DFT results

Crystal; Functional; Cell volume per atom [Å³ per atom]; observed
1T-NbTe2; r2SCAN+D3(BJ); 26.9; NbTe2 (C2/m): volume 26.20 Å³/atom (diffraction)